DFT results

r2SCAN+rVV10 predicts that orthorhombic BrF2K3 in Immm (ε_[100] = +1.5%, uniaxial) has a calculated bandgap energy of 5.29 eV.
Experiment gives Pt3V (I4/mmm) a = 3.86 Å (TiAl3 type (DO22)). r²SCAN predicts that D022 Pt3V has an a of 3.861 Å, a lattice parameter c of 7.904 Å, a density ρ of 17.93 g/cm^3 and an average distance from each atom to its closest neighbor of 2.730 Å.
Experiment gives BiInO3 (Pna21) a = 5.955, b = 5.602, c = 8.386 Å (diffraction, on the paper's own axes). HSE06 predicts that orthorhombic perovskite bismuth indate in Pna2_1 has an a of 5.939 Å, a unit-cell parameter b of 5.609 Å, a lattice parameter c of 8.510 Å, a density ρ of 8.711 g/cm^3, an average distance from each atom to its closest neighbor of 2.143 Å and a d_min(Bi–first shell) of 2.152 Å.
r²SCAN gives rhombohedral Co3CuTa2 in R-3m (remark: doubtful: the cells may be in different spin or electronic states, so their differences needn't come from the stated change) a N(E) within ~0.2 eV of EF of 0.899 states/eV per atom, a Hill shear modulus of 125.1 GPa, a Young's modulus E in the Hill approximation of 322.5 GPa, an elastic constant C11 of 441.1 GPa, an elastic constant C12 of 155.4 GPa and an elastic constant C13 of 162.8 GPa.
RS-DDH gives tetragonal strontium indium sulfide (SrIn2S4) in I422 a calculated lowest direct bandgap of 3.669 eV.
PBEsol predicts that tetragonal ordered Ru2Ge0.5Si0.5 in P4/mmm (in the Pt4GeSi lattice) has a ρ0 × λ (∥ c) of 7.485 10⁻¹⁶ Ω m².
PBEsol predicts that tetragonal ORb4Se in P4/mmm (remark: doubtful) has a harmonic mean of the directional hole effective masses of 3.391 mₑ.
PBEsol gives rhombohedral Hf5Si in R32 a lowest optical-branch frequency at the BZ center (negative for an imaginary mode) of 54.78 cm-1.